Computed values

Q: What does WC give for the (11-20) facet of NaBiS2 (sodium bismuth sulfide) (space group R-3m) (thickness t = 4.0 Å)?
A: The CBM depth below vacuum is 2.6 eV.

Task: estimate the GGA-PBEsol result for the (100) surface of Ni3Fe (space group I4/mmm) (7.0 Å film).
Answer: surface energy σ 2.7 J/m2

Q: What does PBE+D3(BJ) give for an As-for-Se substitution (site 1 of 3) in Mo2Se3Te (space group Pmm2) (8.33% As doping)?
A: The cell length a is 3.346 angstrom, the b-axis length is 12.75 angstrom, the lattice constant c is 5.786 angstrom, the ⟨d⟩ from the doped site to its 3 NNs is 2.537 angstrom and the change in cell volume per atom is -1.518 %.

Task: estimate the GGA-PBEsol result for the neutral Bi vacancy in rhombohedral AlBiO3 (space group R3c) (relative to the pure elements, supercell of 40 atoms).
Answer: formation energy 5.9 eV

Task: estimate the PBE0@PBE result for the (100) surface of stishovite (SiO2) (space group P42/mnm) (4.2 Å film).
Answer: computed lowest direct bandgap 7.273 eV
When bulk SiO2 (P42/mnm) is measured, the optical gap is 8.75 eV (single crystal, 290 K, optical absorption threshold).

Task: estimate the GGA-PBE result for the ZnMgO2(100) surface (space group Pmn21) (thickness t = 6.6 Å).
Answer: ⟨d_NN⟩ 1.927 angstrom, film thickness (nucleus to nucleus) 5.007 angstrom and shortest interatomic distance 1.892 angstrom

Task: estimate the GGA-PBEsol result for Y2ScAlN4 (space group R3m).
Answer: computed occupied-unoccupied gap 0.148 eV

Task: estimate the LDA result for the BeGePAs(11-20) surface (space group R3m) (thickness t = 3.8 Å).
Answer: computed E_g 1.1 eV